SnGe2Se2Te [Immm] was studied in MACE-MPA-0 (machine-learned potential), where its mean atomic volume equals 25.9 Å^3/atom. Within LDA, L10 NiPt [P4/mmm, #123] (remark: doubtful) is found to have a mean atomic volume of 12.4 Å^3/atom. Within LDA, lanthanum lutetium niobium oxide (LaLuNb2O8) [C2, #5] is found to have a mean atomic volume of 12.2 Å^3/atom. Within PBE, gallium aluminum arsenide (Ga2Al3As5) [I-4m2, #119] ((001)-plane biaxial strain: +1.6%) is found to have a mean atomic volume of 24.0 Å^3/atom. Within PET-OMat-S (machine-learned potential), Fe7Co4Ni3 intermetallic [P4/mmm, #123] is found to have a mean atomic volume of 11.5 Å^3/atom. Within r²SCAN, wurtzite ZnTe ((0001)-plane biaxial strain: -1.5%) is found to have a mean atomic volume of 27.7 Å^3/atom. In experiments on unstrained ZnTe (P63mc), the volume is 27.59 Å³/atom (diffraction). Within GFN1-xTB (tight binding), 3R-MoS2 [R3m, #160] (remark: doubtful: it relaxed to a cell whose proportions differ from the given one's by over 8%) is found to have a mean atomic volume of 17.8 Å^3/atom. Measurements on it find a volume of 17.68 Å³/atom (diffraction). Within PBEsol, Zr6CuZn intermetallic [Pm-3, #200] is found to have a mean atomic volume of 19.6 Å^3/atom. stishovite (SiO2) was studied in r²SCAN, where its mean atomic volume equals 7.8 Å^3/atom. In the lab, it shows a volume of 7.77 Å³/atom (diffraction). α-V2O5 [Pmmn, #59] (at a pressure of 2 GPa) was studied in LDA, where its mean atomic volume equals 11.4 Å^3/atom. In the lab, V2O5 (Pmmn) at ambient pressure shows a volume of 12.65 Å³/atom (diffraction). Within PBE+D3, Cu2SnS3 [Cc] (-0.8% biaxial strain in the (100) plane) is found to have a mean atomic volume of 20.0 Å^3/atom. Measurements on unstrained Cu2SnS3 (Cc) find a volume of 20.06 Å³/atom (293 K, diffraction). TiNbMo4 intermetallic [P2/m, #10] (at a pressure of 6 GPa) was studied in PBE, where its mean atomic volume equals 15.7 Å^3/atom. Within r²SCAN, HfTiC2 [R-3m] (-0.75% biaxial strain in the (0001) plane) is found to have a mean atomic volume of 11.2 Å^3/atom. Within PBE, spinel CdCr2Se4 (uniaxial strain ∥ [111]: +1%) is found to have a mean atomic volume of 23.0 Å^3/atom. In experiments on unstrained CdCr2Se4 (Fd-3m), the volume is 22.12 Å³/atom (diffraction). Within PET-MAD-S 1.6 (machine-learned potential), lead calcium tin oxide (PbCaSn2O6) [P4/mmm, #123] (at a pressure of 12 GPa) is found to have a mean atomic volume of 12.4 Å^3/atom. LiScAs2O7 [C2, #5] was studied in PBEsol, where its mean atomic volume equals 12.5 Å^3/atom. Within PET-OMat-S (machine-learned potential), Mn2ZnAl intermetallic [P4/mmm, #123] is found to have a mean atomic volume of 13.4 Å^3/atom. Within PBEsol, alumotantite (AlTaO4) (uniaxial strain ∥ [010]: -1%) is found to have a mean atomic volume of 10.0 Å^3/atom. As measured, unstrained AlTaO4 (Pbcn) has a volume of 10.06 Å³/atom (diffraction). AgSe [F-43m] was studied in PBE, where its mean atomic volume equals 26.5 Å^3/atom. tungsten molybdenum sulfide (WMoS4) [P-6m2, #187] was studied in rVV10, where its mean atomic volume equals 18.6 Å^3/atom. AlB7N8 [Imm2] was studied in GFN1-xTB (tight binding) (remark: doubtful: it relaxed to a cell whose proportions differ from the given one's by over 8%), where its mean atomic volume equals 10.6 Å^3/atom. AgCuAl intermetallic [R3m, #160] was studied in PBE, where its mean atomic volume equals 15.2 Å^3/atom. LaSnAlTiO6 [F-43m] (-1.2% uniaxial strain along [001]) was studied in PBEsol, where its mean atomic volume equals 11.3 Å^3/atom. Within PET-OMat-S (machine-learned potential), MnFeCo2Ni4 intermetallic [Pmm2, #25] (uniaxial strain ∥ [001]: +1%) is found to have a mean atomic volume of 11.1 Å^3/atom. Within r²SCAN, cubic perovskite SrTiO3 (at a pressure of 5 GPa) is found to have a mean atomic volume of 11.6 Å^3/atom. When SrTiO3 (Pm-3m) at ambient pressure is measured, the volume is 11.85 Å³/atom (diffraction). Sn4SSe3 [Pm, #6] (uniaxial strain ∥ [001]: +2%) was studied in rev-vdW-DF2, where its mean atomic volume equals 27.1 Å^3/atom. Within PBEsol, cobalt nickel silicide (CoNi3Si4) [Pm, #6] ((010)-plane biaxial strain: +4.5%) is found to have a mean atomic volume of 11.9 Å^3/atom. Within PET-MAD-S 1.6 (machine-learned potential), Ge2N2O [Cmc21, #36] ((100)-plane biaxial strain: +1%) is found to have a mean atomic volume of 14.0 Å^3/atom. Experimentally, unstrained Ge2N2O (Cmc21) has a volume of 13.68 Å³/atom (diffraction). tin silicide (SnSi9) [I-4, #82] was studied in PBE, where its mean atomic volume equals 21.7 Å^3/atom. Within r²SCAN, tungsten molybdenum carbide (WMoC) [Pnc2, #30] is found to have a mean atomic volume of 12.5 Å^3/atom. Within PBEsol, Sn2Ge5Si [P3m1, #156] (uniaxial strain ∥ [0001]: +2.25%) is found to have a mean atomic volume of 25.7 Å^3/atom. SiGe [P3m1, #156] was studied in WC, where its mean atomic volume equals 21.4 Å^3/atom.